Simulation summary

crystal; space group; case; method; calculated VBM–CBM gap [eV]; lab value
In₂GaAlP₄; Cm, #8; -3.6% (100) biaxial strain; HSE06; 1.63; unstrained Al0.25Ga0.25In0.5P (alloy, F-43m): band gap = 2.25 eV (disordered alloy, at direct-indirect crossover composition)
Sc₄Mo₄Sn₃Ge; I4mm, #107; -; HSE12s+SOC; 0.00; -
La2PdGa; P4/mmm; -; PBEsol; 0.00; -
Lu₅TlWO₁₂; P1, #1; -; PBEsol; 2.38; -
CaLuGaSi; Amm2, #38; -; HSE03; 0.00; -
Ba₂SrCa₇Mg₂; I4mm, #107; -; HSEsol+SOC; 0.00; -
BaPt₂In₂; I4/mmm, #139; -; HSE12; 0.00; -
CaAgGaSe₂S; P1, #1; -; GW (G₀W₀@r²SCAN); 2.42; -
Ca2VAsO7; Cm; +0.5% uniaxial strain along [100]; HSE06; 5.27; -
MgSc₂Sn; P4/mmm, #123; -; OFR2; 0.00; -
CsGaS₂; R-3m, #166; -; WC; 1.44; -
TaNbCN; P-6m2, #187; -; WC; 0.00; -
InAl₃P₂As₂; R3m, #160; +1% (0001) biaxial strain; r²SCAN0; 2.89; -
LaNiPdAs₂; I-4m2, #119; +0.5% (110) biaxial strain; HSE06; 0.00; -
LaZn₂GaAl; Imm2, #44; -; HSE12+SOC; 0.00; -
Zn₂PN₃; Cmc2₁, #36; uniaxial [100] strain of -1%; DD-RSH-CAM; 4.93; unstrained Zn2PN3 (Cmc21): band gap = 3.7 eV (powder, diffuse reflectance)